Within PBE, Li$_{2}$Ni$_{2}$IrSi (space group P$\bar{3}$m1) is found to have an E$_{f}$ of -0.37 eV atom⁻¹. Within LDA, RhIr (space group P4/mmm) is found to have a TD-DFT reflectivity R at λ = 58.4 nm of 28.9 %, a TD-DFT reflectivity R at λ = 30.4 nm of 2.28 %, a 1/α at 58.4 nm (TDDFT) of 3.8 nm and a 1/α at 30.4 nm (TDDFT) of 13.6 nm. CsRbPdP$_{2}$ (space group Cmcm) was studied in HSE06, where its theoretical E$_{g}$ equals 1.67 eV. CsTlTe2 (space group I-4m2) was studied in r²SCAN+rVV10, where its net magnetization equals 0.00 μB per atom. tetragonal platinum(II) oxide was studied in PBEsol, at 300 K with vibrations, where its vibrationally corrected PBEsol equilibrium volume at 300 K equals 12.78 Å³ per atom. Experimentally, it has a volume of 12.34 Å³/atom (diffraction). Within r²SCAN, Nb$_{12}$Ge$_{3}$Sb (space group Fm$\bar{3}$) is found to have an electron-phonon resistivity at 300 K of 187.0 uOhm cm. Within r²SCAN+rVV10, K$_{2}$Sn(BO$_{3}$)$_{2}$ (space group R$\bar{3}$m) is found to have a static ε$_{r}$ of 6.9. NaTi$_{2}$N$_{3}$ (space group I4/mmm) was studied in HSE06, where its theoretical E$_{g}$ equals 1.83 eV. Within a learned potential, quasi-harmonic to first order, on a structure that the potential relaxed and DFT didn't, Zr$_{5}$CuPb$_{3}$ (space group P6$_{3}$/mcm) is found to have an average linear thermal expansion coefficient at 300 K (machine-learning potential) of 9.9 ppm/K, a mean α$_{L}$ (ML potential, 300–1000 K) of 10.2 ppm/K, a thermodynamic Grüneisen parameter at 300 K computed with a machine-learned interatomic potential of 1.82, a thermal pressure coefficient αK_T at 300 K (MLIP) of 3.41 MPa/K, a linear thermal expansion coefficient along the a axis at 300 K from a machine-learning potential of 7.7 ppm/K and a coefficient of thermal expansion in the b direction at 300 K calculated with a machine learning interatomic potential of 7.7 ppm/K. K$_{3}$MoO$_{3}$(PO$_{4}$) (space group C2/m) was studied in r²SCAN, where its maximum zone-center phonon frequency without the nonanalytic correction equals 1142 cm⁻¹, its differential Raman cross-section per unit volume of the most intense peak between 120 and 400 cm⁻¹ equals 23.6 10⁻⁹ per cm and steradian, its total Raman dS/dΩ (non-LO modes, 120–400 cm⁻¹) equals 138.2 10⁻⁹ per cm and steradian and its fraction of the full spectrum's integrated Raman intensity due to the strongest line from 120 to 400 cm⁻¹ equals 6 %. Within r²SCAN, Be$_{5}$CN$_{2}$ (space group I$\bar{4}$m2) is found to have a net magnetization of 0.00 μB per atom. Cs$_{2}$PbI$_{2}$Cl$_{2}$ (space group I4/mmm) was studied in HSE06, where its theoretical E$_{g}$ equals 3.10 eV. In experiments on it, the optical gap is 3.04 eV (direct, exciton absorption subtracted, UV-vis diffuse reflectance). LiMg$_{2}$Sn$_{2}$ (space group I4/mmm) (wavelength: 300, thickness: 10) was studied in PBE, for the best-conducting or the mean polarisation, where its lowest plasmon energy ħω_p (highest-conductivity or averaged polarization) equals 12.17 eV. CaAg$_{5}$P (space group P4/nmm) (compare: mixture) was studied in RPBE against the same mixture, where its energy above the competing-phase mixture (RPBE) equals 49 meV atom⁻¹. Tm$_{4}$RhHg$_{2}$Zn (space group I4/mmm) was studied in r²SCAN, where its volume per atom equals 22.1 Å³ per atom. BaIrIn$_{4}$ (space group Pmma) was studied in r²SCAN, where its solar absorptance of a flat surface equals 43 %, its LSPR quality factor −ε′/ε″ (λ = 250 nm) equals 0.52, its reflectance at 250 nm equals 51 %, its visible light transmittance of a film 10 nm thick equals 20 % and its absolute reflectance anisotropy between polarizations at 250 nm equals 3 points. ThCr2Si2-type LuIr$_{2}$Si$_{2}$ was studied in r²SCAN, where its solar absorptance of a flat surface equals 47 %, its LSPR quality factor −ε′/ε″ (λ = 633 nm) equals 0.00, its reflectance at 633 nm equals 52 %, its visible light transmittance of a film 10 nm thick equals 31 %, its absolute reflectance anisotropy between polarizations at 633 nm equals 12 points and its E$_{p}$,mid/E$_{p}$,max of the three principal plasma energies equals 0.72. RuIr$_{3}$B (space group P3m1) (wavelength: 633, thickness: 10) was studied in r²SCAN, from the optical spectrum, where its free-carrier plasma energy equals 6.94 eV. Within r²SCAN, with a core hole, BaAu$_{4}$ (space group I4/mmm) (element: Au) is found to have an average Au 4f7/2 core-electron binding energy (CEBE) in the core-hole approach of 83.98 eV and a ΔE$_{B}$ of Au 4f7/2 (max − min over sites) of 0.23 eV. LiAg3 (space group Pm-3m) was studied in r²SCAN, where its volumetric mass density equals 8.30 g/cc, its energy relative to competing phases equals 6 meV atom⁻¹, its cohesive energy equals 2.66 eV atom⁻¹ and its density of states at the Fermi level equals 0.28 per eV per atom. Ba$_{2}$CdBi (space group Fm$\bar{3}$m) was studied in r²SCAN, where its net magnetization equals 0.00 μB per atom. SnSrGeSe4 (space group Cc, #9) was studied in r²SCAN+rVV10, where its E$_{f}$ equals -0.95 eV atom⁻¹. Within r²SCAN, LaMgNiAgIn2 (space group Cmcm) is found to have a volume per atom of 22.2 Å³ per atom. MgGa2Te2Se2 (space group P1) (wavelength: 2090) was studied in at 2090 nm, r²SCAN carried to HSE06's gap by Miller's rule, where its largest effective nonlinear optical coefficient d$_{eff}$ under phase matching at 2090 nm equals 41.37 pm/V, its NLO FOM d²/n³ (phase-matched, 2090 nm) equals 100.083 pm²/V², its powder SHG coefficient at 2090 nm equals 37.61 pm/V and its maximum SHG coefficient d for parallel pump and harmonic polarizations at 2090 nm equals 69.60 pm/V. Within r²SCAN, V$_{6}$GaSi (space group Pm$\bar{3}$) is found to have a max. atomic moment of 0.27 Bohr magnetons, a saturation magnetisation μ_0M_s of 0.26 T and a magnitude of the spin polarization at the Fermi level of 41 %. rubidium perchlorate (space group I4$_{1}$/amd) was studied in HSE06, where its theoretical E$_{g}$ equals 7.65 eV. Within r²SCAN, LiYSe (space group R$\bar{3}$m) is found to have a volumetric mass density of 4.23 g/cc, an energy relative to competing phases of 56 meV atom⁻¹, a cohesive energy of 4.07 eV atom⁻¹ and a density of states at the Fermi level of 0.40 per eV per atom. LaAg(CO$_{3}$)$_{2}$ (space group R3) was studied in PBEsol, at 300 K with vibrations, where its vibrationally corrected PBEsol equilibrium volume at 300 K equals 12.48 Å³ per atom. K2NaP (space group Cmcm) was studied in HSE06, where its volume per atom equals 32.3 Å³ per atom. beta-magnesium hydride (space group Pa$\bar{3}$) (temperature: 300, mass of: Mg, mass: 97.2) was studied in Boltzmann equation in r²SCAN, with Mg's mass set to 97.2, where its orientation-averaged phonon thermal conductivity at 300 K from the Boltzmann transport equation using r²SCAN and a modified mass for one element equals 6.91 W/mK, its maximum directional κ$_{L}$ at 300 K from the r2SCAN phonon Boltzmann transport equation with one element's mass modified equals 6.91 W/mK, its smallest principal component of the lattice thermal conductivity tensor at 300 K from the Boltzmann transport equation with r²SCAN and a modified mass for one element equals 6.91 W/mK, its lattice thermal conductivity anisotropy κ$_{max}$/κ$_{min}$ at 300 K with one element's mass changed (BTE, r2SCAN) equals 1.00, its mean phonon thermal conductivity of the isotopically pure crystal at 300 K from the Boltzmann transport equation in r2SCAN, with the mass of one element altered equals 7.68 W/mK and its average frequency-normalised phonon broadening at 300 K from Boltzmann transport in r2SCAN with a modified mass for one element equals 2.1 %. NaTlSe (space group F$\bar{4}$3m) was studied in r²SCAN, where its volume per atom equals 27.9 Å³ per atom. Within r²SCAN, Li$_{2}$SnGeO$_{4}$ (space group C2) is found to have an E$_{f}$ of -1.85 eV atom⁻¹.